Calculated properties

formula  symmetry  case  functional  remark  result  experimental value
rhombohedral KNbO3  R3m  +3% [11-20] uniaxial strain  LDA  -  computed smallest valence-to-conduction band gap at the same k-point 2.777 eV  -
PdGa2F6  Fm-3m  -  HSE06  -  computed band gap 2.48 eV  -
Zr2Cu2Ag2InAl  P-4m2  cell parameters taken from Zr2Pd2Ag2InAl  PBEsol  -  DOS near EF (about ±0.2 eV) 0.364 states/eV per atom  -
Mg2Pb3S3Se2  R-3m  -  r²SCAN  -  electron effective mass 0.31 mₑ  -
HgZn3Se2Te2  P3m1  -  HSE06  -  computed smallest valence-to-conduction band gap at the same k-point 0.542 eV  -
chalcopyrite MgSiP2  -  +1.5% shear deformation between [100] and [001]  AM05  -  strain energy per atom 0.733 meV atom⁻¹; shear stress σs 0.753 GPa  -
UCdNAs  R-3m  -  HISS  -  maximum spin magnetic moment on a single atom 1.012 Bohr magnetons  -
AlBN2  R3m  +1.6% uniaxial strain along [0001], other dimensions held  rMGGAC  -  computed smallest valence-to-conduction band gap at the same k-point 4.803 eV  -
2H-Au  -  +1% [11-20] uniaxial strain  LDA  -  mean atomic volume 16.7 Å³ per atom  unstrained Au (P63/mmc): volume = 17.77 Å³/atom (diffraction)
ordered Ta0.5Nb0.5Pd5  C2/m  -  r²SCAN  -  mean atomic volume 15.2 Å³ per atom  -
RhPd  R-3m  -  r²SCAN  -  mean atomic volume 14.3 Å³ per atom  -
Hg3BiClI2  Pm  -  AM05  -  ΔHf -0.45 eV per atom  -
Pt2Si  I4/mmm  +2% uniaxial strain along [001], other dimensions held  r²SCAN  -  frequency of the lowest Γ-point optical mode (negative values denote imaginary frequencies) 123.2 cm⁻¹; basal-plane resistivity due to electron-phonon scattering at 300 K 4.873 micro-ohm cm; phonon-induced electrical resistivity in the c direction at 300 K 3.614 micro-ohm cm; electron-phonon coupling strength λ 0.256; electronic mean free path at T = 300 K 33.36 nm  Pt2Si (I4/mmm): resistivity = 35.2 μΩ cm (film, 295 K, four-point probe)
CdY2ScN  P4/mmm  -  PET-OMAD-S (machine-learned potential)  -  elastic constant C44 70.16 GPa; polycrystalline Poisson's ratio ν (Hill average) 0.218; longitudinal acoustic velocity (polycrystalline average) 5.527 km s⁻¹; transverse elastic wave velocity in the polycrystal 3.319 km s⁻¹; Debye temperature ΘD from the average sound velocity 402.0 K  -
zinc-blende HgSe  F-43m  +2% biaxial strain in the (110) plane, other dimensions held  PBEsol+D3  -  frequency of the lowest Γ-point optical mode (negative values denote imaginary frequencies) 124.3 cm⁻¹  -
CaPdZn6  P4/mmm  -  PBEsol  -  mean atomic volume 17.7 Å³ per atom  -
CsRbCa2As2  P4mm  -  LDA  -  hole eff. mass (directional harmonic avg.) 0.737 mₑ  -
LaYO3  P-3m1  +2% [0001] uniaxial strain  r²SCAN  without LO-TO splitting  highest phonon wavenumber at q = 0 (without LO–TO splitting) 538 cm⁻¹  -
LiCa2NS  P4/mmm  -  r2SCAN+D3(BJ)  -  optical absorption threshold at 10 per micron 3.068 eV; reflectance R at λ = 589 nm 18.77 %; index of refraction at 589 nm 2.526; extinction coefficient κ (λ = 589 nm) 0.077; index of refraction at 193 nm 1.997; extinction coefficient κ (λ = 193 nm) 1.307  -
Ti2HgCl4  C2/m  at a pressure of 0.5 GPa  HISS+SOC  -  computed smallest valence-to-conduction band gap at the same k-point 0.953 eV  -
ZrZn5  P2/m  -  PBEsol  -  mean atomic volume 15.3 Å³ per atom  -
TaNb2Mn  Immm  -  PBEsol  -  mean atomic volume 15.7 Å³ per atom  -
Ti6O  P-31m  (11-20) in-plane biaxial strain of -2%  SevenNet-l3i5 (machine-learned potential)  -  mean atomic volume 15.1 Å³ per atom  unstrained Ti6O (P-31m): volume = 15.43 Å³/atom (diffraction)
Cs2Ag2ThS4  C2/m  -  PBEsol  -  arithmetic mean of the Voigt and Reuss shear moduli 18.88 GPa; Young's modulus E in the Hill approximation 48.61 GPa; polycrystalline Poisson's ratio ν (Hill average) 0.287; longitudinal acoustic velocity (polycrystalline average) 3.311 km s⁻¹; transverse elastic wave velocity in the polycrystal 1.809 km s⁻¹  -
K2CdCl2Br2  I4/mmm  -  HSE06  -  computed band gap 4.06 eV  -
Sr3S2Se  P-3m1  -  PBEsol  without LO-TO splitting  highest phonon wavenumber at q = 0 (without LO–TO splitting) 254 cm⁻¹  -
ZrSn2S3Se3  P3m1  under uniaxial strain of +1.5% in the [11-20] direction, other dimensions fixed  SCAN+rVV10  -  strain energy per atom 1.722 meV atom⁻¹; σ_uniaxial (tensile > 0) 1.750 GPa  -
LuCuSn  P63/mmc  -  HSE06  -  mean atomic volume 21.0 Å³ per atom  -
diamond (C)  -  +1.12% shear deformation between [001] and [110]  r²SCAN  -  frequency of the lowest Γ-point optical mode (negative values denote imaginary frequencies) 1309 cm⁻¹; orientationally averaged electronic relative permittivity εr,∞ 5.781; polarization-averaged long-wavelength refractive index 2.404  unstrained C (diamond, Fd-3m): electronic permittivity = 5.9, refractive index = 2.38 (295 K, at 3 GHz)
LaSbO4  I41/a  -  HISS  -  electron effective mass 0.47 mₑ  -
RbCdIrCl6  P312  -  HSE06  -  computed band gap 3.84 eV  -
CuAsN2  I-42d  on the lattice of CuPN2  GW (G0W0@HSE06)  -  computed smallest valence-to-conduction band gap at the same k-point 2.397 eV  -